Calculated properties

Calculations on the (100) surface of Au [I4/mmm] (5.1 Å film) with DFT (PBE) yield a work function φ of 4.79 eV. In experiments on Au (Fm-3m), the work function is 5.22 eV ((100) face).

Calculations on the (001) surface of cubic ZrC (thickness t = 14.0 Å) with DFT (PBEsol) (remark: doubtful) yield a work function φ of 4.10 eV. As measured, ZrC (Fm-3m) has a work function of 3.8 eV.

Calculations on the (0001) surface of Cu2Mn [P-3m1] (thickness t = 12.5 Å) with DFT (PBE) (remark: doubtful) yield a work function φ of 4.98 eV.

With DFT (PBEsol), we obtain for the (110) surface of Al3Au3Ni2 [P4mm] (thickness t = 9.2 Å) a work function φ of 4.75 eV.

With DFT (PBEsol), we obtain for the (10-10) surface of Li3YBi2 [P-3m1] (12.1 Å film) a work function φ of 3.72 eV.

Calculations on the (100) surface of MoTaGe2Si2 [C2/m] (thickness t = 8.1 Å) with DFT (PBEsol) yield a work function φ of 4.24 eV.

With DFT (PBE), we obtain for substitutional Zr on the Bi site in a sheet of GeBiInTe4 (in-plane ε_xx = ε_yy = +1%, 1/4 substitution) (remark: doubtful) a work function φ of 4.55 eV.

With DFT-LDA, we obtain for the (100) surface of NiCoB2 [Pmn21] (thickness t = 7.4 Å) a work function φ of 5.49 eV.

With SCAN, we obtain for substitutional Sc on the Mo site in a sheet of MoWS3Se (dopant: Sc, 16.7%) (remark: doubtful) a work function φ of 5.92 eV.

Calculations on the (001) surface of NiAs2 [C2/c] (thickness t = 13.1 Å) with DFT (PBEsol) yield a work function φ of 4.82 eV.

Calculations on the (100) surface of WTi [P21/m] (thickness t = 10.9 Å) with DFT (PBE) yield a work function φ of 3.57 eV.

With DFT (PBEsol), we obtain for the (001) surface of CoB [Pnma] (thickness t = 7.8 Å) a work function φ of 5.19 eV.